DFT results

formula & space group & system & theory & conduction band minimum below the vacuum level [eV] & expt. \\
\hline
Rb2NaZrOF5 & I4mm & (100) surface, 12.3 Å film & hybrid DFT (HSE06) & 1.49 & - \\
MgCuP & P63mc & (11-20) surface, 7.9 Å film & DFT (PBEsol) & 3.34 & - \\
(11-20) Cs2LiIrBr6 surface & P-3m1 & 7.4 Å thick film & DFT (PBEsol) & 3.30 & - \\
(100) IrSiTe surface & P2_1/c & 11.5 Å thick film & TASK & 4.43 & - \\
(010) KMnF4 surface & P2_1/c & 11.5 Å thick film & PBEsol+U & 3.93 & - \\
(010) Ca2N2S surface & C2/c & 3.9 Å thick film & hybrid DFT (HSE06) & 2.25 & - \\
(0001) Cs2CeCl6 surface & P-3m1 & 6.0 Å thick film & N12-SX & 3.70 & - \\
NaTl2AlF6 & Fm-3m & (110) surface, 8.8 Å film & hybrid DFT (HSE06) & 2.38 & - \\
h-BN & - & isolated sheet, thickness of 2 layers & DFT-LDA & 1.82 & BN (cubic, F-43m): electron affinity -0.3 eV \\
(100) K2LaReN4 surface & I-4 & 12.1 Å thick film & r²SCAN+SOC & 1.68 & - \\
2H-SnS2 & - & isolated sheet, thickness of 3 layers & r²SCAN+rVV10 & 5.17 & SnS2 (P-3m1): electron affinity 4.16 eV (single crystal, 300 K, slight surface contamination, possible band bending, XPS and IPES) \\
(11-20) ordered Si0.5Sn0.5 surface & P6_3mc & film thickness: 8.4 Å, termination: H & WC & 3.30 & - \\
(110) ZB InP surface & - & 18.7 Å thick film & hybrid DFT (HSE06) & 3.93 & electron affinity 4.4 eV ((110) face, derived from the photoelectric threshold) \\
(101) Tl2SeI4 surface & I4/mmm & 5.9 Å thick film & DFT-LDA & 4.09 & - \\
AgCu2PSe4 & I-42m & (100) surface, 8.6 Å film & DFT-LDA & 4.47 & - \\
(100) Ag3AsS4 surface & I-42m & 11.3 Å thick film & DFT (r2SCAN) & 4.94 & - \\